chalcopyrite AgTlSe2, -2.25% (100) biaxial strain by BEEF-vdW => volume 31.0 Å³ per atom [experiment: unstrained AgTlSe2 (P-31m): volume = 28.01 Å³/atom (diffraction)]
TaO in P4/nmm, +1.2% uniaxial strain along [001] by DFT-r2SCAN => volume 11.5 Å³ per atom [experiment: unstrained TaO (Fm-3m): volume = 10.50 Å³/atom (diffraction)]
MnSc2O in #160 by DFT-PBEsol => density of states within about 0.2 eV of the Fermi energy 0.669 states/eV per atom, average vF 2.856 10⁵ m/s, degree of spin polarisation around EF -22.35 %, Voigt–Reuss–Hill shear modulus 62.51 GPa, E_Hill 156.0 GPa, c11 197.3 GPa
Cu2AlBSe4 in #82, under uniaxial strain of +3% in the [001] direction, other dimensions fixed by evGW0@PBEsol => calculated Eg^dir 2.257 eV
cadmium diphosphide in #33 by MS-PBEl => calculated Eg^dir 2.086 eV [experiment: CdP2 (P43212): band gap = 2.06 eV (single crystal, 300 K)]
Rb4RuO4 in #12, [100]–[010] shear strain: +1.12% by r2SCAN+D3(BJ)-ATM => maximum atom-resolved spin moment 1.125 μB, E(ε) − E(0) 0.072 meV per atom, tangential stress 0.099 GPa
ScNb2Al in #123 by BEEF-vdW (remark: doubtful: the average over energy may be far from the value at the Fermi level itself, and can even change the other way) => density of states within about 0.2 eV of the Fermi energy 0.784 states/eV per atom
ordered In0.4Ga0.6Sb in #44 by HSE12s => calculated Eg^dir 0.492 eV [experiment: In0.4Ga0.6Sb (alloy, F-43m): band gap = 0.4 eV (polycrystal, 300 K, electrical and optical)]
Ga2Al3N3P2 in #160 by r2SCAN+SOC => calculated band gap Eg 0.00 eV
AgGaTe2 in I-42d, -1.5% uniaxial strain along [110] by MACE-MPA-0 (machine-learned potential) => lowest zone-center optical phonon frequency (negative if imaginary) 33.51 cm-1
Si5C in P3m1, +1.6% biaxial strain in the (0001) plane by DFT-HSE06 (remark: without LO-TO splitting) => highest phonon wavenumber at q = 0 (without LO–TO splitting) 754 cm-1
AgHg2GaS4 in #121, ε_biax = +2% in the (001) plane, all other strains zero by HISS+SOC => lowest zone-center optical phonon frequency (negative if imaginary) 31.25 cm-1
Cr2In in I4/mmm by PET-OMat-S (machine-learned potential) => c44 85.27 GPa, ν_VRH 0.191, longitudinal wave velocity of the polycrystalline aggregate 4.606 km/s, aggregate shear-wave velocity VS 2.846 km/s, Debye temperature derived from elastic moduli 380.5 K
Ca2AlNO2 in #36 by DFT-r2SCAN => volume 14.6 Å³ per atom
Ta2O5 in Cmmm, +1.5% shear strain between [001] and [100] by DFT-HSE06 => calculated Eg^dir 4.294 eV [experiment: unstrained Ta2O5 (Amm2): band gap = 4.0 eV (powder, diffuse reflectance)]
chromium sesquiselenide in #167 by PET-OMat-S (machine-learned potential) => volume 20.1 Å³ per atom [experiment: Cr2Se3 (R-3): volume = 19.49 Å³/atom (diffraction)]